Q: What does optB86b-vdW give for Ti<sub>3</sub>Si<sub>2</sub> [#127]?
A: The ρ is 4.40 g/cm^3, the energy above the convex hull of competing phases is 14 meV atom⁻¹ and the DOS at E<sub>F</sub> is 0.87 per eV per atom.

Q: What does DFT-HSE06 give for ZrCuKTe<sub>3</sub> [#11]?
A: The theoretical band gap is 0.53 eV.

Q: What does r2SCANh give for AlInN<sub>2</sub> [#33] (remark: without LO-TO splitting)?
A: The highest optical phonon frequency at Γ is 746 1/cm.

Task: estimate the DFT-HSE06 result for ZnHPO<sub>4</sub>·H<sub>2</sub>O [#2].
Answer: theoretical band gap 6.35 eV

Task: estimate the HSE06+D3 result for indium monotelluride (InTe) [#194].
Answer: volume per atom 33.9 Å³/atom
Measurements on InTe (Fm-3m) find a volume of 29.22 Å³/atom (diffraction).

Task: estimate the r2SCAN with independent particles and G0W0's gap result for 4H-zinc sulfide (gap: G0W0, wavelength: 589, thickness: 500).
Answer: variation of the optical absorption onset with polarisation 0.04 eV, linear absorption coefficient at a wavelength of 589 nm 0.00 per μm, theoretical maximum solar cell efficiency for a film 500 nm thick 0.4 %, ε<sub>∞</sub> (IPA) 5.04 and V<sub>d</sub> 22.9
Experiment gives ZnS (zincblende, F-43m) an electronic permittivity of 5.07.

Q: What does DFT-r2SCAN give for ZnAg<sub>3</sub>Ba<sub>3</sub> [#63]?
A: The ρ(300 K) for 8 nm × 8 nm wire from r2SCAN is 151.0 micro-ohm cm.

Task: estimate the r2SCAN, intrinsic part, bands filled at 300 K result for Ti<sub>2</sub>Ge [#194] (remark: without its moments).
Answer: spin Hall conductivity σ<sub>SH</sub> from the r2SCAN meta-GGA -220 ħ/e S/cm and r2SCAN spin Hall conductivity with spin polarization parallel to the spin current 114 ħ/e S/cm

Q: What does an optimally tuned hybrid (PBE-based, with a spin-orbit correction) give for Mg2CdZn2Se5 [Imm2]?
A: The theoretical E<sub>g</sub>^dir − E<sub>g</sub> (optimally tuned hybrid) is 0.00 eV.

Q: What does PBEsol, from the optical spectrum give for SnPt<sub>2</sub>Y [#194] (wavelength: 555, thickness: 200)?
A: The Drude plasma frequency is 4.78 eV.

Q: What does r2SCAN+rVV10 give for Mg6NiTe2 [P-62m]?
A: The volume per atom is 22.0 Å³/atom.

Q: What does DFT-r2SCAN give for pirquitasite (silver zinc tin sulfide) [#82]?
A: The enthalpy of formation is -0.50 eV atom⁻¹.

Q: What does DFT-r2SCAN give for beta-iron disilicide?
A: The shear modulus of elasticity is 147 GPa and the Young's modulus (Y) is 354 GPa.
In experiments on FeSi2 (Cmce), the Young's modulus is 205 GPa.

Q: What does r2SCAN with independent particles and HSE06's gap, at long wavelengths give for indium tungstate (In<sub>2</sub>W<sub>3</sub>O<sub>12</sub>) [#60]?
A: The Δn(ω→0) in the IPA is 0.007 and the long-wavelength refractive index (IPA) is 1.74.

Q: What does DFT-r2SCAN give for sodium nitrite (NaNO<sub>2</sub>) [#44]?
A: The magnetic moment per atom is 0.00 μB/atom.

Q: What does DFT-HSE06 give for MgGa2SiAs4 [I-42m]?
A: The theoretical minimum direct energy gap is 1.53 eV, the ρ is 4.40 g/cm^3 and the energy above the convex hull of competing phases is 14 meV atom⁻¹.

Q: What does the spin-polarised Bethe-Salpeter equation (on G0W0's levels from HSE06) give for sodium ferrate(IV) (Na<sub>4</sub>FeO<sub>4</sub>) [#2]?
A: The lowest d–d excitation energy from the Bethe–Salpeter equation is 0.70 eV.

Q: What does r2SCAN0 give for Mg<sub>2</sub>SrO<sub>3</sub> [#71]?
A: The theoretical band gap is 6.27 eV.

Task: estimate the DFT-HSE06 result for GaZn<sub>2</sub>AgSe<sub>4</sub> [#8].
Answer: electron complexity factor (HSE06) 0.9, HSE06 electron effective mass along the lightest direction 0.13 m₀, maximum eigenvalue of the electron effective mass tensor at the HSE06 level 0.16 m₀, smallest HSE06 direct gap between the first and second conduction bands near the band edge 1.08 eV, assured electron complexity factor (HSE06) 0.9 and assured HSE06 electron DOS effective mass 0.14 m₀

Q: What does DFT-r2SCAN give for Ga<sub>2</sub>Zr<sub>2</sub>Mg [#127]?
A: The volume per atom is 19.3 Å³/atom.

Task: estimate the r2SCAN+U result for olivine lithium iron arsenate [#62].
Answer: ρ 4.27 g/cm^3 and energy above the convex hull of competing phases 7 meV atom⁻¹

Task: estimate the DFT-r2SCAN result for Hf<sub>2</sub>AsTe<sub>2</sub> [#166].
Answer: enthalpy of formation -1.06 eV atom⁻¹

Task: estimate the r2SCAN+rVV10 result for Tl2HgSnSe4 [I-42m].
Answer: magnetic moment per atom 0.00 μB/atom

Task: estimate the DFT-r2SCAN result for a (100)-oriented surface of SnIn<sub>2</sub>HgAu<sub>2</sub> [#115].
Answer: specific surface energy 0.59 J/m²